Calculated properties

Hf4 N3 (space group C2/m) (under biaxial strain of -2% in the (001) plane) was studied in r2SCAN, where its cell volume per atom equals 13 Å³/atom.

Al1 Mn2 Zn1 (space group P4/mmm) was studied in SevenNet-0 (machine-learned potential), where its B_0 equals 96 GPa.

Within HSE06+D3(BJ), C8H8N2O2 (space group C2/c) (at 1.5 gigapascals) is found to have a lowest optical phonon frequency at Γ (imaginary shown as negative) of 76.60 1/cm.

Within DSH, CO2 (space group P42/mnm) (at 2 GPa) (remark: doubtful: the result may have an error that comes from the set-up or the analysis) is found to have a median optical excitation energy of 15.26 eV.

Within SevenNet-l3i5 (machine-learned potential), Cu2HgTiS4 (space group I-42m) (+2.25% uniaxial strain along [100]) is found to have a cell volume per atom of 21 Å³/atom.

Cd1 Ta1 (space group Cmme) was studied in MACE-MPA-0 (machine-learned potential), where its lowest optical phonon frequency at Γ (imaginary shown as negative) equals 25.58 1/cm.

Within rev-vdW-DF2, niobium arsenide (space group I41md) (in the unit cell of NbP) is found to have an elastic stiffness constant C44 of 91.61 GPa, an isotropic Poisson ratio (VRH) of 0.317, a polycrystalline P-wave velocity of 6.707 km/s, a transverse wave speed c_T in a polycrystalline solid of 3.474 km/s and a Debye temperature (elastic) of 458.6 K. Experiment gives unstrained NbAs (Weyl semimetal phase, I41md) a Debye temperature of 450 K (single crystal, calorimetric, thermal relaxation calorimetry).

Within HSE06+D3(BJ), Hf1 Se6 Sn1 Ta1 (space group Cm) is found to have a DOS near E_F (about ±0.2 eV) of 0.160 states/eV per atom.